DFT results

Within GLLB-SC, rutile germanium dioxide (+1.6% uniaxial strain along [100]) is found to have a computed lowest direct band-gap energy E_dir of 2.948 eV. Experiment gives unstrained GeO2 (rutile, P42/mnm) a band gap of 4.68 eV. tetragonal SrCaSn2O6 in P4/mmm, tetragonal (on the lattice of SrPbSn2O6) was studied in DFT (PBEsol), where its computed lowest direct band-gap energy E_dir equals 2.160 eV. SnGeO4 in Cmmm (-0.5% biaxial strain in the (001) plane) was studied in GW (G0W0@PBE), where its computed lowest direct band-gap energy E_dir equals 2.715 eV. Within HSE06@PBE, Ta2O5 in Pmmn (-1.5% biaxial strain in the (001) plane) is found to have a computed lowest direct band-gap energy E_dir of 4.952 eV. In experiments on unstrained Ta2O5 (Amm2), the band gap is 4.0 eV (powder, diffuse reflectance). A two-dimensional crystal of Cu2WS2Se2 (-1.6% biaxial strain in its plane) was studied in HSEsol, where its computed lowest direct band-gap energy E_dir equals 2.555 eV. Within DFT (PBE), Y6ScInN8 in P2/m (+1% biaxial strain in the (001) plane) is found to have a computed lowest direct band-gap energy E_dir of 0.506 eV. orthorhombic Ta3NbO10 in Amm2, orthorhombic was studied in PBEsol0, where its computed lowest direct band-gap energy E_dir equals 4.801 eV. A two-dimensional crystal of AlHO2 was studied in HSEsol, where its computed lowest direct band-gap energy E_dir equals 5.159 eV. Within DFT (PBEsol), SrCa3F8 in Pm-3m (+1% uniaxial strain along [111]) is found to have a computed lowest direct band-gap energy E_dir of 6.969 eV. Within GW (G0W0@PBE), trigonal HfAsI in P3m1, trigonal (-2% biaxial strain in the (0001) plane) is found to have a computed lowest direct band-gap energy E_dir of 2.025 eV. Within rSCAN, hexagonal Ge3As4 in P6_3, hexagonal (remark: doubtful: the gap is so narrow that the bands may be crossed or inverted) is found to have a computed lowest direct band-gap energy E_dir of 0.231 eV. Within hybrid DFT (HSE06), hexagonal carbon dioxide in P6_222, hexagonal is found to have a computed lowest direct band-gap energy E_dir of 8.619 eV. Within B3LYP, cubic indium nitride (at 3 GPa) is found to have a computed lowest direct band-gap energy E_dir of 0.865 eV. Measurements on InN (zincblende, F-43m) at ambient pressure find a band gap of 0.61 eV (direct). Within HSE06@PBE, rhombohedral CdZnSe2 in R3m, rhombohedral (+2% biaxial strain in the (0001) plane, other dimensions held) is found to have a computed lowest direct band-gap energy E_dir of 1.606 eV. When unstrained CdZnSe2 (alloy, F-43m) is measured, the band gap is 2.1 eV (experimental value quoted from Adachi's 2009 compilation). Within TASK, orthorhombic SnGeSi4 in Imm2, orthorhombic is found to have a computed lowest direct band-gap energy E_dir of 0.705 eV. rhombohedral Li2NbAsO6 in R3, rhombohedral (-1.5% uniaxial strain along [0001]) was studied in HSE06@PBE, where its computed lowest direct band-gap energy E_dir equals 4.895 eV. Within r2SCAN+rVV10, cubic Ba2ZrPbO6 in Fm-3m, cubic (-3% biaxial strain in the (001) plane) is found to have a computed lowest direct band-gap energy E_dir of 2.947 eV. Ga2PAs in Pmn21 (+2% biaxial strain in the (001) plane, other dimensions held) was studied in GW (G0W0@PBE), where its computed lowest direct band-gap energy E_dir equals 1.490 eV. Experiment gives GaP0.5As0.5 (alloy, F-43m) a smallest direct gap of 2.04 eV (polycrystal, 1e+17 carriers per cm³, 300 K, electroreflectance). Within GW (G0W0@PBE), MgHgCl4 in P-4m2 (at 4 GPa) is found to have a computed lowest direct band-gap energy E_dir of 4.040 eV. Within r2SCANh, α-vanadium pentoxide in Pmmn, orthorhombic (+3% biaxial strain in the (100) plane) is found to have a computed lowest direct band-gap energy E_dir of 3.382 eV. Experimentally, unstrained V2O5 (Pmmn) has a smallest direct gap of 2.3 eV (powder, diffuse reflectance). Within rSCAN, rhombohedral GaBP2 in R3m, rhombohedral (+0.5% uniaxial strain along [0001]) is found to have a computed lowest direct band-gap energy E_dir of 1.444 eV. Within rSCAN, monoclinic YInSc2Al2N6 in C2, monoclinic is found to have a computed lowest direct band-gap energy E_dir of 2.431 eV. orthorhombic lead indium niobate in Amm2, orthorhombic (+2% biaxial strain in the (100) plane, other dimensions held) was studied in DFT (PBE), where its computed lowest direct band-gap energy E_dir equals 2.677 eV. Within r2SCAN+rVV10, tetragonal TaSbO5 in I4mm, tetragonal is found to have a computed lowest direct band-gap energy E_dir of 2.529 eV.